Simulation summary

MnInCl3 (Pm-3m, No. 221) by r2SCAN => max. atomic moment 4.37 μB, magnetization 0.00 T, energy of the lowest non-ferromagnetic order relative to the ferromagnetic state -74 meV per magnetic atom
ThMnNiGe2 (P42/mmc) by r2SCAN => ΔHf -0.62 eV/atom
MnCoP2 (Pmn21, No. 31) by PBE => density 6.39 g/cm³, energy relative to competing phases -27 meV atom⁻¹, cohesion energy 4.61 eV/atom, DOS(EF) 0.22 per eV per atom
Na2Ti2As2O (I4/mmm, No. 139) by r2SCAN => max. atomic moment 0.49 μB, magnetization 0.00 T, energy of the lowest non-ferromagnetic order relative to the ferromagnetic state -20 meV per magnetic atom
Lu2NCl2 (P-3m1, No. 164) by r2SCAN+rVV10 => volume 18.8 Å3/atom
SrAu2Sn2 (P4/nmm) by r2SCAN => G-modulus 10 GPa, Young's modulus 28 GPa
VFeNi2 (Pmmm) by r2SCAN => max. atomic moment 2.78 μB, magnetization 0.70 T, absolute spin polarisation at the Fermi level 7 %, energy of the lowest non-ferromagnetic order relative to the ferromagnetic state 13 meV per magnetic atom
Sc(OH)2Br (P21/m, No. 11) by r2SCAN+rVV10 => magnetic moment per atom 0.00 μB/atom
CrVCl4 (C2/c, No. 15) by PBE+U => max. atomic moment 3.46 μB, magnetization 0.00 T, energy of the lowest non-ferromagnetic order relative to the ferromagnetic state -12 meV per magnetic atom
LaBiReO5 (C2/m, No. 12) by r2SCAN => computed Eg 0.95 eV
Ho2ThAsSe2 (Immm, No. 71) by r2SCAN => bulk modulus K 92 GPa
Fe3Cr8S16 (P-4m2) by r2SCAN => ΔHf -0.93 eV/atom
Cs2Ba3S4 (C2/m) by r2SCAN+rVV10 => density 3.72 g/cm³, energy relative to competing phases 107 meV atom⁻¹, cohesion energy 4.23 eV/atom
Cs2WO2F4 (Cm, No. 8) by HSE06+D3 => computed minimum direct band gap 6.03 eV, density 5.50 g/cm³
Y2CoPa4O14 (C2/m) by r2SCAN+U => volume 12.6 Å3/atom
BaZrN2 (P4/nmm, No. 129) by G0W0 with the Wannier-Mott model (from r2SCAN) => lowest direct exciton energy (G0W0+BSE) 2.13 eV
Ra2ScNbO6 (Pma2, No. 28) by HSE06 => computed Eg 3.63 eV
Sr2CO4 (P-3m1) by r2SCAN => density 4.61 g/cm³, energy relative to competing phases 184 meV atom⁻¹, cohesion energy 5.65 eV/atom
Y2NiSi3 (C2221, No. 20) by r2SCAN => density 4.83 g/cm³, energy relative to competing phases 15 meV atom⁻¹, cohesion energy 5.37 eV/atom, DOS(EF) 0.37 per eV per atom
Ra2TiTcO6 (Amm2, No. 38) by r2SCAN => density 8.44 g/cm³, energy relative to competing phases 21 meV atom⁻¹, cohesion energy 5.88 eV/atom
NaYHg2O4 (C2/m, No. 12) by r2SCAN => bulk modulus K 49 GPa
SrGd2Se4 (Fd-3m) by r2SCAN => density 5.16 g/cm³, energy relative to competing phases 80 meV atom⁻¹, cohesion energy 5.00 eV/atom
Rb2NaCeF6 (Fm-3m) by r2SCAN+U => density 4.02 g/cm³, energy relative to competing phases 42 meV atom⁻¹
LuHg2F7 (Fd-3m, No. 227) by r2SCAN => ΔHf -2.55 eV/atom
BaLu2HfO6 (P21) by HSE06 => computed minimum direct band gap 5.96 eV, density 9.13 g/cm³, energy relative to competing phases 110 meV atom⁻¹
Mg3WO6 (R-3) by r2SCAN => ΔHf -2.75 eV/atom
LiCoVSiO6 (C2, No. 5) by r2SCAN+U (remark: the magnetic order is undecided) => magnetic moment per atom 0.30 μB/atom
Zn(OH)2 (Cmc21, No. 36) by r2SCAN+rVV10 => volume 8.1 Å3/atom [measured: Zn(OH)2 (P212121): volume 10.66 Å³/atom (120 K, diffraction)]
Ba2BiNbO6 (I4/m, No. 87) by r2SCAN => density 7.09 g/cm³, energy relative to competing phases 23 meV atom⁻¹, cohesion energy 5.68 eV/atom
Ba2NF (R-3m, No. 166) by HSE06 => magnetic moment per atom 0.00 μB/atom
Rb3AsF6 (C2/m, No. 12) by r2SCAN => ΔHf -2.62 eV/atom
LaCrThN4 (I4mm, No. 107) by r2SCAN => ΔHf -1.30 eV/atom